{"compound": "Pb4SnTe5", "space_group": "I4/mmm, No. 139", "method": "PBEsol", "atomic volume [Å³ per atom]": 32.9}
{"compound": "SiGe", "space_group": "Ama2, No. 40", "method": "GFN1-xTB (tight binding)", "atomic volume [Å³ per atom]": 23.1}
{"compound": "Hf3CoRu2B3", "space_group": "Amm2, No. 38", "system": "-1% isotropic strain within the (100) plane", "method": "MACE-MPA-0 (machine-learned potential)", "atomic volume [Å³ per atom]": 12.6}
{"compound": "SnGe", "space_group": "F-43m", "method": "PBEsol+SOC", "atomic volume [Å³ per atom]": 28.8}
{"compound": "BiNbC2", "space_group": "P63mc", "method": "PBE+D3(BJ)", "atomic volume [Å³ per atom]": 18.5}
{"compound": "W3Hf4MoSi8", "space_group": "Pm, No. 6", "method": "r2SCAN", "remark": "doubtful: it relaxed to a cell whose proportions differ from the given one's by over 8%", "atomic volume [Å³ per atom]": 15.5}
{"compound": "zirconium tetrachloride (ZrCl4)", "space_group": "P2/c, No. 13", "system": "under 8 GPa", "measured": "ZrCl4 (P2/c) at ambient pressure: volume = 27.82 Å³/atom (diffraction)", "method": "LDA", "atomic volume [Å³ per atom]": 20.2}
{"compound": "GeSb2Se2Te2", "space_group": "R-3m, No. 166", "system": "under 3 GPa", "method": "PBE", "atomic volume [Å³ per atom]": 26.4}
{"compound": "potassium hexafluoropalladate(IV) (K2PdF6)", "space_group": "Fm-3m, No. 225", "measured": "K2PdF6 (P-3m1): volume = 14.68 Å³/atom (diffraction)", "method": "r2SCAN", "atomic volume [Å³ per atom]": 15.2}
{"compound": "Pt3Pd4NiSi8", "space_group": "Pm", "system": "at 12 GPa", "method": "LDA", "atomic volume [Å³ per atom]": 13.4}
{"compound": "CoMn", "space_group": "R-3m", "method": "PBEsol", "atomic volume [Å³ per atom]": 10.1}
{"compound": "WN2", "space_group": "Fd-3m", "system": "+1.5% uniaxial strain along [001]", "measured": "unstrained WN2 (R-3m): volume = 13.18 Å³/atom (diffraction)", "method": "PBEsol", "atomic volume [Å³ per atom]": 25.6}
{"compound": "beta-antimony tetroxide", "space_group": "C2/c, No. 15", "measured": "volume = 12.66 Å³/atom (diffraction)", "method": "PBE", "atomic volume [Å³ per atom]": 13.7}
{"compound": "Sc2InGa2N5", "space_group": "R-3m, No. 166", "system": "+0.75% isotropic strain within the (0001) plane", "method": "PET-MAD-S 1.6 (machine-learned potential)", "atomic volume [Å³ per atom]": 10.9}
{"compound": "cubic BaSnO3", "space_group": "Pm-3m", "system": "+0.5% uniaxial strain along [001]", "measured": "unstrained BaSnO3 (Pm-3m): volume = 13.87 Å³/atom (diffraction)", "method": "rigid-ion Morse (force field)", "atomic volume [Å³ per atom]": 14.1}
{"compound": "CsKH4SO5", "space_group": "Cm", "method": "PBE", "atomic volume [Å³ per atom]": 16.0}